In experiments on Li2SiS3 (Cmc21), the density is 1.97 g/cm³ (equilibrium orthorhombic, calculated from lattice parameters). Li2SiS3 in Cmc21 was studied in r2SCAN meta-GGA, where its volumetric mass density equals 1.95 g/cm³, its decomposition energy ΔEd (compound minus competing phases) equals -9 meV/atom and its cohesion energy equals 3.99 eV/atom. Within HSE06 hybrid DFT, YBiO3 in R3c is found to have a formation energy per atom of -2.37 eV/atom. Sr2GdCu3O7 in Pmmm was studied in r²SCAN+U, where its compression modulus equals 136 GPa. BaPt2S3 in P41212 was studied in HSE06 hybrid DFT, where its theoretical band gap equals 2.07 eV. Within r2SCAN meta-GGA, a (3 1 0)-oriented Co3SnB surface in Pm-3m is found to have a vacuum work function of 4.66 eV. Within HSE06 hybrid DFT, Na2LiP in P63/mmc is found to have a theoretical band gap of 1.58 eV. Experiment gives AgCd2GaS4 (Pmn21) a band gap of 2.28 eV (single crystal, 297 K, optical absorption edge). Within r²SCAN+rVV10, wurtz-stannite AgCd2GaS4 is found to have a theoretical band gap of 1.57 eV. Within r2SCAN meta-GGA, HfTe in P-6m2 is found to have a volume of 23.5 A^3/atom. MgIn2Ge2 in P-3m1 was studied in r2SCAN meta-GGA, where its compression modulus equals 52 GPa. Ni2V4O9 in C2/c was studied in r²SCAN+U+rVV10, where its formation energy per atom equals -2.15 eV/atom. Within r²SCAN, harmonic, Hf2TiN3 in I4/mmm is found to have a r2SCAN frequency of the lowest optical mode at Γ (negative values denote imaginary frequencies) of 123 cm-1, a max. phonon frequency at q = 0 (r2SCAN, without NAC) of 615 cm-1, a r2SCAN frequency of the softest cell-doubling mode (imaginary shown as negative) of 71 cm-1, a largest-magnitude imaginary frequency in the r2SCAN phonon spectrum (shown as negative, 0 if none) of 0 cm-1, an ω_max (r2SCAN) of 653 cm-1 and an average phonon frequency (r2SCAN) of 340 cm-1. Ti4TaRe in C2/m was studied in PBEsol+DMFT at 600 K with a fixed double counting, paramagnetic, where its Eg (DMFT, paramagnetic) equals 0.0 eV, its effective mass enhancement from dynamical mean-field theory equals 1.10, its linear specific-heat coefficient γ (DMFT, per f.u.) equals 16.7 mJ/(mol K²), its equal-time local moment from DMFT equals 1.644 Bohr magnetons and its long-time local moment from DMFT equals 0.20 Bohr magnetons. SrPd3Zn2 in P6/mmm was studied in r2SCAN meta-GGA, where its shear modulus μ equals 49 GPa and its Young's modulus E equals 126 GPa. Within r2SCAN meta-GGA, a (0 1 0)-oriented Ta2SbO6F surface in Imma (remark: perhaps lowered by a distortion) is found to have a surface energy of 0.42 J/m2. In5SnSb3Te in P1 was studied in r²SCAN+rVV10, where its volumetric mass density equals 5.60 g/cm³, its decomposition energy ΔEd (compound minus competing phases) equals 10 meV/atom and its cohesion energy equals 2.96 eV/atom. ilmenite FeTiO3 was studied in HSE06 hybrid DFT, where its theoretical band gap equals 2.31 eV. Experiment gives La2Mn2O3Se2 (I4/mmm) an ordered moment of 4.5 μB (tetragonal layered, for Mn, neutron powder diffraction). La2Mn2O3Se2 in I4/mmm was studied in r2SCAN meta-GGA, where its maximum on-site magnetic moment equals 3.92 Bohr magnetons, its saturation magnetisation μ_0M_s equals 0.00 T and its lowest energy among non-FM spin configurations, referenced to FM equals -172 meV per magnetic atom. Within r²SCAN+DMFT on the frontier bands at 600 K, paramagnetic, Ga4VO8 in C2/m is found to have a frontier-band DMFT gap in the paramagnetic phase of 2.62 eV and a long-lived local moment from DMFT on the frontier bands of 1 Bohr magnetons. Within r²SCAN+rVV10, SrBi2W4O16 in C2/c is found to have a volume of 13.4 A^3/atom. Within diffusion Monte Carlo on cohesion (with LDA's fixed nodes), Cs2B12I12 in R-3 is found to have an atomisation energy per atom calculated with diffusion QMC of 3.96 eV/atom. Within r2SCAN meta-GGA, the (001) surface of BaMg2O3 in C2/m is found to have a surface energy of 0.50 J/m2. ScInS2 in P63/mmc was studied in r²SCANh, where its total magnetic moment per atom equals 0.00 μB/atom. Pd7Ga in Fm-3m was studied in r2SCAN meta-GGA, where its volume equals 14.8 A^3/atom. La3YO6 in R-3 was studied in r2SCAN meta-GGA, where its volume equals 17.5 A^3/atom.